Task: estimate the PET-OMat-S (machine-learned potential) result for h-TiAl2 (+2.4% uniaxial deformation along [100], cell otherwise fixed).
Answer: wavenumber of the lowest-lying optical phonon at the Brillouin zone centre (negative if imaginary) 199.7 1/cm

Task: estimate the PET-OMat-S (machine-learned potential) result for SnSi11 in P-4m2, tetragonal (ε_biax = +1% in the (001) plane).
Answer: wavenumber of the lowest-lying optical phonon at the Brillouin zone centre (negative if imaginary) 68.05 1/cm

Task: estimate the revPBE+D3(BJ) result for BAs in P63mc (on the lattice of BP).
Answer: wavenumber of the lowest-lying optical phonon at the Brillouin zone centre (negative if imaginary) 119.7 1/cm

Task: estimate the MACE-MPA-0 (machine-learned potential) result for In3GaS4 in Cmmm.
Answer: wavenumber of the lowest-lying optical phonon at the Brillouin zone centre (negative if imaginary) -61.58 1/cm

Task: estimate the GGA-PBE result for beta-silicon nitride.
Answer: wavenumber of the lowest-lying optical phonon at the Brillouin zone centre (negative if imaginary) 176.8 1/cm and one-third of the trace of the high-frequency dielectric tensor 4.267
When Si3N4 (P63/m) is measured, the electronic permittivity is 4.

Task: estimate the MACE-MPA-0 (machine-learned potential) result for TiC in P63/mmc.
Answer: wavenumber of the lowest-lying optical phonon at the Brillouin zone centre (negative if imaginary) 270.2 1/cm

Task: estimate the GGA-PBEsol result for ordered Sc0.6In0.4N in I4/mmm, tetragonal.
Answer: wavenumber of the lowest-lying optical phonon at the Brillouin zone centre (negative if imaginary) 107.3 1/cm

Task: estimate the rVV10 result for Pb2OTe in P-4m2, tetragonal.
Answer: wavenumber of the lowest-lying optical phonon at the Brillouin zone centre (negative if imaginary) -173.8 1/cm

Q: What does PET-OMat-S (machine-learned potential) give for BaFe2TiO6 in R3?
A: The wavenumber of the lowest-lying optical phonon at the Brillouin zone centre (negative if imaginary) is 116.4 1/cm.

Task: estimate the PET-MAD-S 1.6+D3(BJ) (machine-learned potential) result for Ca2WMoO8 in C2.
Answer: wavenumber of the lowest-lying optical phonon at the Brillouin zone centre (negative if imaginary) 81.30 1/cm

Task: estimate the WC result for cubic rhenium trioxide (ε_biax = +1.5% in the (110) plane).
Answer: wavenumber of the lowest-lying optical phonon at the Brillouin zone centre (negative if imaginary) 338.6 1/cm

Q: What does MACE-MPA-0 (machine-learned potential) give for RuAl2 in I4/mmm?
A: The wavenumber of the lowest-lying optical phonon at the Brillouin zone centre (negative if imaginary) is 228.6 1/cm.

Q: What does PET-OMat-S (machine-learned potential) give for a 2D sheet of SnO (tin monoxide)?
A: The wavenumber of the lowest-lying optical phonon at the Brillouin zone centre (negative if imaginary) is 103.8 1/cm.

Task: estimate the GGA-PBEsol result for KAg2I3 in Cmcm, orthorhombic.
Answer: wavenumber of the lowest-lying optical phonon at the Brillouin zone centre (negative if imaginary) 21.07 1/cm

Q: What does SevenNet-l3i5 (machine-learned potential) give for PNbS4 in I-4, tetragonal (ε_biax = -2% in the (001) plane)?
A: The wavenumber of the lowest-lying optical phonon at the Brillouin zone centre (negative if imaginary) is 70.36 1/cm.

Q: What does MACE-MPA-0 (machine-learned potential) give for ordered HfTa0.5Nb0.5C2 in C2/m, monoclinic?
A: The wavenumber of the lowest-lying optical phonon at the Brillouin zone centre (negative if imaginary) is 113.7 1/cm.

Q: What does r²SCAN give for Ga2AlSb3 in Imm2, orthorhombic?
A: The wavenumber of the lowest-lying optical phonon at the Brillouin zone centre (negative if imaginary) is 59.55 1/cm.

Q: What does PET-OMAD-S (machine-learned potential) give for ordered Cd0.875Hg0.125Se0.75Te0.25 in Amm2, orthorhombic?
A: The wavenumber of the lowest-lying optical phonon at the Brillouin zone centre (negative if imaginary) is 23.07 1/cm.

Q: What does MACE-MPA-0 (machine-learned potential) give for CaGeSn2O6 in P4/mmm, tetragonal?
A: The wavenumber of the lowest-lying optical phonon at the Brillouin zone centre (negative if imaginary) is -234.0 1/cm.

Task: estimate the r²SCAN result for LiH in Fm-3m (+3% uniaxial strain along [110], other dimensions held).
Answer: wavenumber of the lowest-lying optical phonon at the Brillouin zone centre (negative if imaginary) 544.9 1/cm

Q: What does LDA give for gamma-molybdenum monocarbide?
A: The wavenumber of the lowest-lying optical phonon at the Brillouin zone centre (negative if imaginary) is 558.0 1/cm.

Task: estimate the SevenNet-0+D3(BJ) (machine-learned potential) result for ordered Sc0.25Ga0.25Al0.5N in P-42m, tetragonal.
Answer: wavenumber of the lowest-lying optical phonon at the Brillouin zone centre (negative if imaginary) 198.0 1/cm

Task: estimate the SevenNet-l3i5 (machine-learned potential) result for MgCo6Ga6 in P6/mmm, hexagonal.
Answer: wavenumber of the lowest-lying optical phonon at the Brillouin zone centre (negative if imaginary) 45.31 1/cm

Task: estimate the GGA-PBEsol result for YAgZnP2 in P3m1, trigonal.
Answer: wavenumber of the lowest-lying optical phonon at the Brillouin zone centre (negative if imaginary) 81.05 1/cm